Li3BN2 (space group I41/amd) | DFT-r2SCAN | cell volume per atom 9.2 Å^3/atom; vs observed: Li3BN2 (P42/mnm): volume = 9.45 Å³/atom (diffraction)
CoPdO4 (space group P2/m) | DFT-r2SCAN | cell volume per atom 9.4 Å^3/atom
RbPb2F5 (space group I4/mcm) | r²SCAN+rVV10 | cell volume per atom 18.2 Å^3/atom
PdGaAl (space group F-43m) | DFT-r2SCAN | cell volume per atom 17.1 Å^3/atom
Mo4O11 (space group Pnma) | r²SCAN+U | cell volume per atom 15.4 Å^3/atom; vs observed: volume = 15.04 Å³/atom (diffraction)
CsCuMgTe2 (space group I-4m2) | DFT-PBE | cell volume per atom 32.4 Å^3/atom
BeCN2 (space group I-4m2) | HSE06+D3 | cell volume per atom 9.3 Å^3/atom
Y11Sc2Ni6 (space group Cm) | DFT-r2SCAN | cell volume per atom 24.6 Å^3/atom
HfAsTe (space group Immm) | DFT-r2SCAN | cell volume per atom 23.5 Å^3/atom
AgReO4 (space group I-42m) | DFT-r2SCAN | cell volume per atom 15.4 Å^3/atom; vs observed: AgReO4 (I41/a): volume = 14.18 Å³/atom (297 K, diffraction)
Pt2Sn3 (space group P63/mmc) | DFT-PBE | cell volume per atom 22.3 Å^3/atom; vs observed: volume = 21.08 Å³/atom (diffraction)
Na4CuCoS4 (space group I222) | DFT-r2SCAN | cell volume per atom 19.8 Å^3/atom
NaAuF6 (space group Fm-3m) | DFT-r2SCAN | cell volume per atom 18.1 Å^3/atom
BiHgO2Br (space group Pbcn) | r²SCAN+D4 | cell volume per atom 20.3 Å^3/atom
MnCl (space group R-3m) | r²SCANh | cell volume per atom 22.2 Å^3/atom
NaCaBi (space group F-43m) | DFT-r2SCAN | cell volume per atom 34.8 Å^3/atom